First-principles data

Compound & Space group & Case & Functional & Remark & Result & experimental value \\
\hline
trigonal Ge₃S₂Te₄ & #156 & biaxially strained by -0.5% in the (0001) plane & MVS & - & mean density of states in a window of roughly ±0.2 eV centred on EF 0.497 states/eV per atom & - \\
triclinic C₄H₄Cl₂ & #2 & at 3 gigapascals & rSCAN & - & CBM effective mass 0.94 m_e & - \\
RbMg4As3 & P4/mmm & on the lattice of RbMg4Sb3 & PBEsol+D3(BJ) & - & CBM effective mass 0.11 m_e & - \\
triclinic In₃Ga₃N₃PAs₂ & #1 & at 3 gigapascals & r²SCAN & - & cell length a 6.200 angstrom; length of lattice vector b 6.347 angstrom; lattice constant c 6.351 angstrom; ρ_calc 5.954 g/cm^3; ⟨dNN⟩ 2.151 angstrom; minimum distance from N to its nearest neighbors 1.939 angstrom & - \\
PdGe & F-43m & - & GGA-PBEsol & - & formation energy from the elements 0.04 eV/atom & - \\
orthorhombic GeAs₂S₂Te₂ & #25 & - & TM & - & calculated Eg 0.00 eV & - \\
BaMgAg2Al & I-4m2 & - & GGA-PBEsol & without LO-TO splitting & ω_max(Γ) 230 cm^-1 & - \\
HP1-silicon disulfide & - & - & rev-vdW-DF2 & - & mh* (harmonic average over directions) 1.410 m_e & - \\
monoclinic LuAu₃As₂ & #12 & - & r²SCAN & doubtful: it relaxed to a cell whose proportions differ from the given one's by over 8% & cell volume per atom 21.6 A^3/atom & - \\
BePb3S4 & I-42m & - & GGA-PBEsol & - & calculated minimum direct band gap 0.204 eV & - \\
15R-zinc sulphide & - & biaxially strained by +3% in the (0001) plane & DFT-LDA & - & calculated minimum direct band gap 2.047 eV & unstrained ZnS (sphalerite, F-43m): band gap = 3.6 eV (at Γ) \\
tetragonal Sr₂IrCoSi₂ & #115 & - & DFT-LDA & - & cell volume per atom 21.8 A^3/atom & - \\
Mn2AgAl3 & P4/mmm & -4.5% uniaxial strain along [001] & GGA-PBEsol & - & strain energy per atom 4.070 meV atom⁻¹; applied uniaxial stress (σ > 0 for tension) -1.795 GPa & - \\
rhombohedral ferric bromide & #148 & at 1 gigapascals & HISS & - & calculated minimum direct band gap 3.102 eV; maximum local spin moment 4.141 μB & FeBr3 (R-3) at ambient pressure: ordered moment = 4.9 μB (single crystal, for Fe, 4.8 K, single-crystal neutron diffraction) \\
trigonal Ca₂PbCl₆ & #162 & biaxially strained by +0.75% in the (0001) plane & r2SCAN+D3(BJ) & - & strain energy per atom 0.375 meV atom⁻¹; average in-plane normal stress (+ tensile, − compressive) 0.382 GPa & - \\
hexagonal Sc₃CoPb₃Ge₂ & #189 & - & GGA-PBEsol & - & net magnetization 0.05 Bohr magnetons per atom & - \\
trigonal PdAuAl₂ & #164 & lattice fixed to that of PdAuIn₂ & r²SCAN & - & elastic stiffness constant C13 14.09 GPa; elastic stiffness constant C33 154.6 GPa; elastic stiffness constant C44 1.85 GPa; Poisson's ratio (Hill) 0.326 & - \\
CrSbS4 & - & sheet & rev-vdW-DF2 & not the ground state & mean density of states in a window of roughly ±0.4 eV centred on EF 0.401 states/eV per atom; spin polarization near the Fermi level 63.20 %; maximum local spin moment 2.546 μB & - \\
cubic CoNiAl₂ & #225 & - & PET-OMat-S (machine-learned potential) & - & minimum optical phonon frequency ω_min at the Γ point (imaginary modes negative) 190.3 cm^-1 & - \\
orthorhombic Zr₃GeP & #63 & - & GGA-PBEsol & - & Debye temperature from elastic constants 327.2 K & - \\
trigonal MoCl₆ & #162 & at 0.5 gigapascals & DFT-LDA & - & CBM effective mass 0.95 m_e & - \\
TiSeSN3Cl2 & P-1 & - & r2SCAN+rVV10 & - & ρ_calc 2.899 g/cm^3; ⟨dNN⟩ 1.836 angstrom; cell length a 5.792 angstrom; lattice constant c 8.208 angstrom; mean distance between the titanium site and the 2 closest atoms 1.940 angstrom & - \\
monoclinic Co₂NiCu₂Al₅ & #8 & - & HSE & - & formation energy from the elements -0.28 eV/atom & - \\
tetragonal NbRu₂Al & #123 & biaxially strained by -1.5% in the (100) plane & AM05 & - & cell volume per atom 14.0 A^3/atom & unstrained NbRu2Al (Fm-3m): volume = 14.43 Å³/atom (diffraction) \\
orthorhombic VCrB₂ & #38 & - & r²SCAN & - & longest Cr bond length in the first coordination shell 2.294 angstrom & - \\
C16H2Br2F10N4 & P-1 & at 2 GPa & r2SCAN+D3(BJ) & doubtful & CBM effective mass 4.87 m_e & - \\
ZnSiO3 & R32 & -1.5% biaxial strain in the (0001) plane & r²SCAN & - & calculated minimum direct band gap 4.553 eV & - \\
trigonal TaW₂S₄Se₂ & #156 & biaxially strained by +0.75% in the (0001) plane & r²SCAN & - & mean density of states in a window of roughly ±0.2 eV centred on EF 0.271 states/eV per atom & - \\
trigonal In₆N₃PAs₂ & #156 & P3m1-ordered, unlike-pair fraction 33% & GGA-PBEsol & - & mean density of states in a window of roughly ±0.4 eV centred on EF 0.154 states/eV per atom & - \\
In3AlAs2Sb2 & Pmm2 & - & PET-MAD-S 1.6 (machine-learned potential) & - & cell volume per atom 30.1 A^3/atom & - \\
tetragonal La₂AsPO₈ & #82 & uniaxial strain ε = -1% along [100] & GGA-PBEsol & - & strain energy per atom 0.391 meV atom⁻¹; applied uniaxial stress (σ > 0 for tension) -0.938 GPa & - \\
tetragonal ordered Cs₀.₅Rb₀.₅BaP & #115 & - & MS-B86bl & - & CBM effective mass 0.30 m_e & - \\